Calculated properties

formula & space group & method & average volume per atom [Å^3/atom] & experimental value \\
\hline
Li3YAu12 & Im-3m & r2SCAN & 17.3 & - \\
NiV3O6 & R-3 & r2SCAN & 9.8 & - \\
BaNbF7 & Pa-3 & r2SCAN & 13.5 & - \\
YMnFeO4 & Pnma & r2SCAN & 12.9 & - \\
Mg5Tl2In12Si5As4P20 & I-42m & r2SCAN & 24.4 & - \\
La2Os3B5 & C2 & r2SCAN+rVV10 & 14.2 & - \\
CaCrO3 & Pnma & r2SCAN+U & 10.5 & - \\
Mo2AlB2 & P4/mbm & r2SCAN & 10.8 & - \\
Mg4Fe8(SO4)7(SeO4)F8 & P1 & r2SCAN+U & 12.2 & - \\
Ir6BeZnGa4 & P4mm & PBEsol & 13.2 & - \\
Ag14ZnSn & Amm2 & r2SCAN & 17.5 & - \\
Fe10Si6B & P-31m & r2SCAN & 10.8 & - \\
FeB2 & P21/m & r2SCAN & 7.1 & FeB2 (P6/mmm): volume 8.12 Å³/atom (diffraction) \\
Cs16Li16Co7BO32 & P1 & HSE06 & 16.6 & - \\
AlZr2SiSe2 & P-4m2 & r2SCAN & 19.1 & - \\
KHf12B16Bi7 & Pm & r2SCAN+rVV10 & 16.2 & - \\
Ca5Pd2 & C2/c & r2SCAN & 30.1 & - \\
La11Se8S8 & P-4 & r2SCAN & 26.5 & - \\
Ca5Ga19Si & I4 & r2SCAN & 19.8 & - \\
Si4N5 & C2/m & PBEsol & 11.5 & - \\
KNbN2 & C2/c & r2SCAN+rVV10 & 19.6 & - \\
LaMg2TaN4 & I-42m & r2SCAN & 14.0 & - \\
AgIn26As26I & R3m & PBEsol & 28.4 & - \\
perovskite CaRhO3 & - & r2SCAN & 11.3 & - \\